{"formula": "CdZn3S4", "sg": "Amm2", "xc": "HSE06@PBE", "calculated band gap [eV]": 2.64, "observed": "Cd0.25Zn0.75S (alloy, P63mc): band gap = 3.2 eV (film, optical absorption)"}
{"formula": "orthorhombic ordered Ge1.5Si1.5N4", "sg": "Imm2", "case": "-4.5% uniaxial deformation along [100]", "xc": "DFT (LDA)", "calculated band gap [eV]": 2.05}
{"formula": "orthorhombic Al1 Fe1 Ni1 Rh1", "sg": "Pmmm", "case": "cell parameters taken from FeRhPtAl", "xc": "DFT-PBE", "calculated band gap [eV]": 0.00}
{"formula": "rhombohedral Cr2 Te3", "sg": "R-3", "xc": "DFT-PBE", "calculated band gap [eV]": 0.00}